Crystal & Space group & Case & experiment & Method & Remark & Result \\
\hline
K$_{5}$CuAs$_{2}$ & R$\bar{3}$m & - & K5CuAs2 (P63/mmc): volume 29.38 Å³/atom (diffraction) & HSE & - & mean atomic volume 31.4 A^3/atom \\
BaCuO2 & Cmmm & +1.6% uniaxial strain along [010], other dimensions held & - & r²SCAN & - & mean nearest-neighbor separation 2.161 Å; minimum distance from Ba to its nearest neighbors 2.694 Å; largest Ba–ligand distance in the first coordination shell 2.897 Å \\
TiTaSe$_{4}$ & C2/m & - & - & rev-vdW-DF2 & - & electronic density of states near the Fermi level (within about 0.2 eV) 0.468 states/eV per atom \\
BaCa$_{5}$O$_{6}$ & C2/m & (001) biaxial strain, ε = -1.5% & - & rigid-ion Morse (force field) & - & mean atomic volume 14.5 A^3/atom \\
YScTl$_{2}$Se$_{4}$ & P1 & - & - & SOGGA11 & doubtful: it includes the strain energy of another functional's geometry & formation energy per atom -1.33 eV/atom \\
Hf$_{2}$Ir$_{3}$Ni$_{3}$ & Pmmm & - & - & MS-PBEl & doubtful: it includes the strain energy of another functional's geometry & formation energy per atom -0.65 eV/atom \\
NdMg2La & Fm-3m & - & - & GGA-PBEsol & not the ground state & total magnetic moment per atom 0.98 Bohr magnetons per atom \\
potassium hexaboride & Pm$\bar{3}$m & - & - & r²SCAN & - & compression modulus 140 GPa \\
Hf$_{2}$Ti$_{2}$Hg$_{2}$AlGa & Pmm2 & - & - & HSE & - & electronic density of states near the Fermi level (within about 0.4 eV) 0.617 states/eV per atom \\
NbNi$_{2}$Al & P4/mmm & - & - & r²SCAN & - & compression modulus 192 GPa \\
Al$_{7}$NAs$_{6}$ & R3m & - & - & r²SCAN & - & electron effective mass 0.19 mₑ \\
Cd$_{2}$MgSe$_{3}$ & Immm & - & - & WC & doubtful: it includes the strain energy of another functional's geometry & formation energy per atom -0.80 eV/atom \\
SbCr2AlO6 & R3 & - & - & r²SCAN & - & formation energy per atom -2.18 eV/atom \\
CaLaMn$_{4}$As$_{4}$ & P4/mmm & - & - & HSE & - & calculated E$_{gap}$ 0.00 eV \\
VRh & Pmma & same cell size and shape as TaRh & - & r²SCAN & - & calculated E$_{gap}$ 0.00 eV \\
cubic Mn$_{3}$Ga & Fm$\bar{3}$m & (111) biaxial strain, ε = +1% & unstrained Mn3Ga (D0_22, I4/mmm): magnetic anisotropy constant 1 MJ/m³ (298 K); unstrained Mn3Ga (I4/mmm): ordered moment 3 μB (powder, for Mn, neutron diffraction) & LDA & - & electronic density of states near the Fermi level (within about 0.2 eV) 1.148 states/eV per atom; ⟨v$_{F}$⟩ 1.632 10⁵ m/s; spin polarisation in the vicinity of the Fermi level 82.46 %; maximum spin magnetic moment on a single atom 1.970 μ_B; MCA energy (positive for easy-axis anisotropy) -0.002 meV/atom; magnetocrystalline anisotropy constant K (K > 0 for an easy axis) -0.025 MJ/m³ \\
Ti$_{4}$MoSi$_{3}$ & Cmmm & at p = 8 GPa & - & r²SCAN & - & mean atomic volume 14.1 A^3/atom \\
1T-niobium diselenide & P$\bar{3}$m1 & +1.2% [11$\bar{2}$0] uniaxial strain & - & N12-SX & - & electronic density of states near the Fermi level (within about 0.2 eV) 0.459 states/eV per atom; ⟨v$_{F}$⟩ 5.971 10⁵ m/s \\
MoFeGaC & P$\bar{3}$m1 & - & - & PET-OMat-S (machine-learned potential) & - & formation energy per atom -0.08 eV/atom \\
orthorhombic magnesium silicon nitride & Pna2$_{1}$ & at p = 2 GPa & - & HSE & - & mean atomic volume 10.4 A^3/atom \\
CaCu2In & R-3m & - & - & HSE & without LO-TO splitting & maximum zone-center phonon frequency (no LO-TO splitting) 198 cm⁻¹ \\
LaCrRh$_{6}$ & P4/mmm & - & - & MS0 & - & calculated E$_{gap}$ 0.00 eV \\
GeSi$_{2}$O$_{6}$ & C222 & (001) biaxial strain, ε = +1.6% & - & HSE06@PBE & - & calculated E$_{g}$ (direct) 6.699 eV \\
Cs$_{4}$F$_{3}$Br & Pmmm & - & - & HSE & - & calculated E$_{g}$ (direct) 5.804 eV \\
Co$_{6}$HfTaTiSi$_{6}$ & Fmm2 & at p = 10 GPa & - & r²SCAN & - & a 5.069 Å; cell parameter along the b axis 9.457 Å; lattice parameter c 15.21 Å; density 8.468 g/cm³; mean nearest-neighbor separation 2.291 Å; minimum distance from Co to its nearest neighbors 2.163 Å \\
Mg3HfIr8 & P3m1 & - & - & GGA-PBEsol & - & density 15.39 g/cm³; mean nearest-neighbor separation 2.673 Å; a 5.159 Å; lattice parameter c 8.378 Å; avg. 1NN shell distance (Ir site) 2.698 Å \\
TiCu$_{3}$Al$_{2}$ & P6$_{3}$/mmc & - & - & HSE & - & mean atomic volume 13.7 A^3/atom \\
CsBr & Pm-3m & on the lattice of TlBr & unstrained CsBr (CsCl type, Pm-3m): band gap 7.3 eV (mostly low-temperature values) & HSE & - & calculated E$_{gap}$ 5.74 eV \\
Ge$_{3}$Se$_{2}$S & Amm2 & - & - & rev-vdW-DF2 & - & formation energy per atom -0.21 eV/atom \\
Zn$_{4}$HgS$_{4}$Te & Cm & - & - & MACE-MPA-0 (machine-learned potential) & without LO-TO splitting & maximum zone-center phonon frequency (no LO-TO splitting) 290 cm⁻¹ \\
PbSi$_{4}$C & P3m1 & - & - & r2SCAN+rVV10 & - & density 4.952 g/cm³; mean nearest-neighbor separation 2.200 Å; a 3.432 Å; lattice parameter c 21.80 Å; avg. 1NN shell distance (Pb site) 2.595 Å \\
SrGa$_{2}$P$_{2}$ & P6$_{3}$/mmc & - & - & r²SCAN & - & lowest photon energy hν with α ≥ 10 μm⁻¹ 2.273 eV; R at 589 nm 36.02 %; real part of the complex refractive index at 589 nm 3.983; extinction coefficient at 589 nm 0.268; real part of the complex refractive index at 193 nm 1.344; extinction coefficient at 193 nm 2.513 \\